Computed values

formula & space group & method & volume [Å³/atom] & experiment \\
\hline
Ba2Si5N8 & Pmn21 & r2SCAN+rVV10 & 12.5 & - \\
YGe5 & Cmcm & DFT (r2SCAN) & 20.4 & - \\
Bi7CuNi8Y8 & F-43m & DFT (r2SCAN) & 22.1 & - \\
Ga2MgSiN4 & I-42m & r2SCAN+rVV10 & 10.9 & - \\
Si8Te7Se & R3m & r2SCAN+rVV10 & 24.5 & - \\
Hg2GeS4 & I-42m & hybrid DFT (HSE06) & 25.7 & - \\
UMoO5 & Pcca & r2SCAN+U & 14.0 & volume 13.80 Å³/atom (293 K, diffraction) \\
ZnBaOTe & P63mc & DFT (r2SCAN) & 25.9 & - \\
C6H4SBr2 & P21/c & r2SCAN+rVV10 & 14.3 & volume 14.62 Å³/atom (173 K, diffraction) \\
TmNi2Ge2 & I4/mmm & DFT (r2SCAN) & 15.5 & - \\
Sc3GeS2 & Immm & DFT (r2SCAN) & 18.8 & - \\
K2HoMoO8P & Ibca & DFT (r2SCAN) & 15.7 & - \\
Cu3La & Cmcm & DFT (r2SCAN) & 17.6 & - \\
NiCa2B & P-6m2 & DFT (r2SCAN) & 19.4 & - \\
TiMnMgS4 & Imma & DFT (r2SCAN) & 20.0 & - \\
Ni5Fe4 & I4/mmm & DFT (r2SCAN) & 11.2 & - \\